Computed values

## AlSiS3 (P-31m)
LDA results
theoretical band gap: 2.00 eV

## CaNi3B (P4mm)
PBEsol results
bulk modulus: 145 GPa

## orthorhombic BeCd2Zn2Se5 (Imm2, no. 44)
HSE06 results
theoretical band gap: 2.12 eV

## C40 CrSi2, uniaxial strain ∥ [0001]: -2.4%
r²SCAN results
volume: 11.4 Å³/atom
measured: unstrained CrSi2 (P6422): volume = 12.02 Å³/atom (diffraction)

## monoclinic AlGaS2Te (Cc, no. 9)
PBEsol results
volume: 25.0 Å³/atom

## trigonal ordered Rb0.5Na0.5AgSe (P-3m1, no. 164), same cell size and shape as KNaAg2Se2
HSE06 results
theoretical band gap: 1.02 eV

## TeO3 (R-3c), -1.5% biaxial strain in the (11-20) plane
HSE06 results
theoretical smallest direct gap: 3.145 eV

## rhombohedral ZnCrO3 (R-3, no. 148)
r²SCAN results
remark: without LO-TO splitting
top optical phonon: 641 cm-1

## 1T-HfS2 (P-3m1), +1.5% biaxial strain in the (0001) plane, other dimensions held
r²SCAN+D3(BJ) results
mean distance to the nearest neighbour: 2.547 Å
shortest distance from Hf to its first shell of neighbours: 2.547 Å
longest distance from Hf to its first shell of neighbours: 2.547 Å

## orthorhombic ordered Hg0.25Mg0.75Te (Amm2, no. 38), uniaxial strain ∥ [001]: +2%
PBEsol results
lowest optical phonon at the zone centre (negative if imaginary): 22.90 cm⁻¹

## rock-salt InAs, under biaxial strain of +2% in the (001) plane, other dimensions fixed
HSE06 results
lowest optical phonon at the zone centre (negative if imaginary): 79.30 cm⁻¹

## AcCuOTe (P4/nmm)
HSE06 results
theoretical band gap: 2.23 eV